DFT results

| Formula | Symmetry | System | Method | Remark | Result | experiment |
|---|---|---|---|---|---|---|
| Cr3Si-type Nb₃Pt | - | - | PET-OMAD-S (machine-learned potential) | - | V/N 17 Å3/atom | volume 17.16 Å³/atom (diffraction) |
| YTi₂AlC | P4/mmm | - | LDA | - | formation energy from the elements -0.4 eV atom⁻¹ | - |
| NaLiSe2 | P-6m2 | - | LDA | - | average DOS within approximately ±0.2 eV of the Fermi level 0.384 states/eV per atom; avg. Fermi velocity vF 5.934 10⁵ m/s; G_Hill 8.70 GPa; Young's modulus (Voigt–Reuss–Hill average) 24.19 GPa; C11 44.07 GPa; C12 32.07 GPa | - |
| YCuP₂ | I4̄m2 | - | r2SCAN-L | - | formation energy from the elements -0.9 eV atom⁻¹ | - |
| Ir4Cu | I4/m | - | r²SCAN | - | cell parameter a 6.008 Å; c-axis lattice parameter 3.811 Å; calculated density 20.10 g/cm³; average distance from each atom to its closest neighbor 2.664 Å; mean Ir–neighbor distance (12 nearest neighbors) 2.690 Å | - |
| RbZnSb | P6̄m2 | on the lattice of RbZnAs | r²SCAN | - | average distance from each atom to its closest neighbor 2.852 Å; mean bond length between the Sb site and its 3 nearest neighbours 2.441 Å | - |
| ordered K₀.₇₅Na₀.₂₅Cl | Cmmm | - | r²SCAN | - | conduction-band effective mass 0.44 m0 | - |
| BN | P-6m2 | - | GFN1-xTB (tight binding) | - | theoretical direct band gap 3.972 eV | BN (hexagonal (h-BN), P63/mmc): smallest direct gap 6.45 eV (film, doped, 300 K, photocurrent excitation spectroscopy) |
| MgAl₂Te₄ | P4̄2m | - | r²SCAN | - | theoretical Eg 2.0 eV | - |
| ordered In₀.₂₅Ga₀.₇₅P | P3m1 | - | r²SCAN | - | V/N 22 Å3/atom | - |
| ordered InP₀.₈Sb₀.₂ | I4̄m2 | -2% biaxial strain in the (001) plane | r²SCAN | - | theoretical Eg 0.4 eV | - |
| NbPtSi | P6₃mc | - | r²SCAN | doubtful | ρph(300 K) in the ab plane 151.9 μΩ·cm; phonon contribution to the c-axis resistivity at 300 K 174.1 μΩ·cm; electron-phonon mass enhancement parameter λ 1.471; electron mean free path λ (300 K) 1.056 nm | - |
| Cs₅AgCl₄ | I4/mmm | on the lattice of Cs5AgBr4 | GGA-PBEsol | - | minimum optical phonon frequency ω_min at the Γ point (imaginary modes negative) 17.55 cm⁻¹; direction-averaged optical dielectric constant 2.887; static refractive index n(0) averaged over directions 1.699 | - |
| Ta4WTi | P4/mmm | - | PET-MAD-S 1.6 (machine-learned potential) | - | V/N 17 Å3/atom | - |
| ThTl₂F₆ | P6̄2m | - | GGA-PBEsol | - | C44 10.47 GPa; Poisson's ratio (Hill) 0.400; longitudinal wave velocity of the polycrystalline aggregate 2.857 km/s; shear sound speed (polycrystalline) 1.168 km/s; Debye temperature from elastic constants 152.6 K | - |
| BaSrNb2O6 | Fm-3m | at 7.5 GPa | AM05 | - | average DOS within approximately ±0.2 eV of the Fermi level 0.223 states/eV per atom | - |
| La₃InO | P4/mmm | - | MACE-MPA-0 (machine-learned potential) | - | minimum optical phonon frequency ω_min at the Γ point (imaginary modes negative) 66.36 cm⁻¹ | - |
| CaCdSn₃O₈ | Cm | - | LDA | - | theoretical Eg 1.9 eV | - |
| In₂Ga₂AsBi₃ | Pmm2 | - | r²SCAN | without LO-TO splitting | ω_max(Γ) 207 cm⁻¹ | - |
| Ir₂PdIn₂Ga | I4mm | - | r²SCAN | - | V/N 16 Å3/atom | - |
| Hf₂Zr₂C | P3̄m1 | - | HSEsol | without LO-TO splitting | ω_max(Γ) 591 cm⁻¹ | - |
| Ti₄Ru₃Al | Pmmm | - | optB88-vdW | - | average DOS within approximately ±0.2 eV of the Fermi level 0.514 states/eV per atom | - |
| NiAl4Pb | P4/mmm | - | LDA | without LO-TO splitting | ω_max(Γ) 332 cm⁻¹ | - |
| HfRuIrGa | F4̄3m | - | rSCAN | - | V/N 15 Å3/atom | - |